Ba3W2O9 (R-3c): calculated and measured properties

### Volume
| source | value | notes |
|---|---|---|
| r2SCAN+rVV10 | 14.59 Å³/atom | calculated |
| r2SCANh | 14.82 Å³/atom | calculated |
| PET-OMAD-S (machine-learned potential) | 14.6 Å³/atom | calculated |
| GGA-PBEsol | 14.49 Å³/atom | calculated |
| r²SCAN | 14.89 Å³/atom | calculated |
| MACE-MPA-0 (machine-learned potential) | 15.66 Å³/atom | calculated |
| HSE | 14.99 Å³/atom | calculated |
| DFT-LDA | 14.05 Å³/atom | calculated |
| lab | 14.77 Å³/atom | diffraction |
| lab | 14.80 Å³/atom | diffraction |

### Lattice constant c
| source | value | notes |
|---|---|---|
| HSE | 14.08 Å | calculated |
| DFT-LDA | 13.69 Å | calculated |
| r²SCAN | 13.99 Å | calculated |
| GGA-PBEsol | 13.88 Å | calculated |
| lab | 13.968 Å | diffraction |
| lab | 13.96 Å | diffraction |
| lab | 13.973 Å | Cs3Tl2Cl9 type, neutron powder diffraction |

### Lattice constant a
| source | value | notes |
|---|---|---|
| DFT-LDA | 10.02 Å | calculated |
| r²SCAN | 10.16 Å | calculated |
| HSE | 10.16 Å | calculated |
| GGA-PBEsol | 10.07 Å | calculated |
| lab | 10.14 Å | Cs3Tl2Cl9 type, neutron powder diffraction |
| lab | 10.136 Å | diffraction |
| lab | 10.13 Å | diffraction |